First-principles data

At the PBEsol level, La2AuCu in #123 shows an elastic constant C13 of 53.68 GPa, an elastic constant C33 of 74.06 GPa, an elastic constant C44 of 23.43 GPa, a Drude plasma energy (mean over directions) of 5.081 eV, a Drude plasma energy (in the basal plane) of 5.303 eV and a Drude plasma energy (along c) of 4.607 eV.
According to r2SCAN, AcLaTl2Se4 in P2/m has a hole mass (harmonic mean over directions) of 0.354 m_e.
According to LDA, Li3NbSe2Te2 in #35 (remark: doubtful: it includes the strain energy of another functional's geometry) has a formation energy of -0.76 eV/atom.
When CdO (fcc, Fm-3m) is measured, the formation enthalpy is -258.2 kJ/mol (298 K). At the r2SCAN level, wurtzite CdO in P63mc (started as wurtzite) shows a formation energy of -1.18 eV/atom.
Experimentally, Mg2Si (Fm-3m) has a highest zone-centre phonon of 266.9 cm⁻¹ (300 K, infrared-active TO mode). According to SG4, Mg2Si in Fm-3m (remark: without LO-TO splitting) has a highest zone-center phonon of 287 cm-1.
At the PET-OMat-S (machine-learned potential) level, Cu2InGaTe4 in #121 shows a shear modulus (Hill average) of 20.19 GPa, a Young's modulus (Hill average) of 52.75 GPa, an elastic constant C11 of 62.90 GPa, an elastic constant C12 of 37.04 GPa, an elastic constant C13 of 37.27 GPa and an elastic constant C33 of 59.63 GPa.
According to r2SCAN, Ir4NiPd3Si4 in #121 has a density of states within about 0.4 eV of the Fermi level of 0.621 states/eV per atom, a shear modulus (Hill average) of 55.23 GPa, a Young's modulus (Hill average) of 151.8 GPa, an elastic constant C11 of 278.5 GPa, an elastic constant C12 of 119.4 GPa and an elastic constant C13 of 174.3 GPa.
According to r2SCAN, InGa2BSb3P in #8 (remark: without LO-TO splitting) has a highest zone-center phonon of 560 cm-1.
According to SCAN, ScAl2 in P6/mmm has a density of states within about 0.2 eV of the Fermi level of 0.361 states/eV per atom and a mean Fermi velocity of 5.938 10⁵ m/s.
At the HSE03 level, Sc4Zr2ZnGaC2 in #139 (remark: doubtful: the cell and its end members may not have kept one structure) shows an energy of mixing from Sc2ZrGaC and Sc2ZrZnC in the P4/mmm structure of -14.06 meV/atom.
At the SevenNet-0 (machine-learned potential) level, NbVRh2Pt2Zn2 in #21 shows a formation energy of -0.52 eV/atom.
At the rSCAN level, Be2ZnSe3 in Cc (+2.4% biaxial strain in the (001) plane) shows a theoretical band gap of 2.98 eV.